Ti8Al4CN3 [P-3m1, trigonal], (0001) biaxial strain, ε = +2%
functional: DFT-r2SCAN
(0001) out-of-plane strain: -1.154 %

InGaAs2 [P3m1]
functional: DFT-PBE
cell volume per atom: 26.9 Å^3/atom

Mg4SSeTe2 [Amm2]
functional: DFT (LDA)
effective mass of electrons: 0.19 m_0

Hf2Se3S, sheet, -0.8% uniaxial strain along a shortest lattice vector
functional: PBE0@PBE
calculated minimum direct band gap: 1.984 eV

ordered Hg0.5Zn0.5Ga2S4 [C2, monoclinic], at a pressure of 1.5 GPa
functional: DFT-PBE
effective mass of electrons: 0.21 m_0

lead bismuth selenide Pb2Bi2Se5 [P-3m1, trigonal]
functional: DFT (LDA)
remark: without LO-TO splitting
top zone-centre optical mode: 177 1/cm

InAsO4 [P3121, trigonal], (0001) biaxial strain, ε = +1.6%
functional: DFT-PBEsol
E_strain: 0.106 meV per atom
mean in-plane stress σ∥ (positive = tensile): 0.540 GPa

InBAl2Sb4 [Pm, monoclinic]
functional: PET-OMat-S+D3(BJ) (machine-learned potential)
polycrystalline shear modulus in the Voigt-Reuss-Hill approximation: 28.11 GPa
Hill-averaged Young's modulus: 72.46 GPa

tantalum nitride TaN [P-62m, hexagonal]
functional: SCAN
cell volume per atom: 11.3 Å^3/atom
lab value: volume = 11.34 Å³/atom (diffraction)

ordered Mg0.5Zn0.5O [Cm, monoclinic], uniaxially strained by -3% along [100], zero transverse strain
functional: DFT-PBEsol
mean nearest-neighbour distance: 1.950 Å
shortest O nearest-neighbour distance: 1.944 Å
maximum first-shell bond length around oxygen: 1.982 Å

zirconium telluride ZrTe5, two-dimensional crystal
functional: SevenNet-l3i5 (machine-learned potential)
enthalpy of formation: -0.52 eV atom⁻¹

intermetallic HfVMo2 [P2/m, monoclinic]
functional: WC
density of states N(E) averaged over approximately EF ± 0.2 eV: 1.114 states/eV per atom
Fermi velocity averaged over the Fermi surface: 3.918 10⁵ m/s

intermetallic Ir2TlPb2 [P-3m1, trigonal], uniaxial strain ε = +1.2% along [0001]
functional: DFT-r2SCAN
calculated electronic band gap: 0.00 eV

TiSiO4 [C2, monoclinic], (001) biaxial strain, ε = +0.5%
functional: DFT-PBEsol
calculated minimum direct band gap: 3.896 eV

ordered Ta0.25Nb0.75N [C2/m, monoclinic]
functional: DFT-PBE
enthalpy of formation: -1.06 eV atom⁻¹

SiPb [P63mc, hexagonal], at a pressure of 2 GPa
functional: DFT-r2SCAN
a-axis length: 4.316 Å
lattice constant c: 7.112 Å
density ρ: 6.811 g/cc
mean nearest-neighbour distance: 2.648 Å
average Pb-site bond length (4 nearest neighbors): 2.651 Å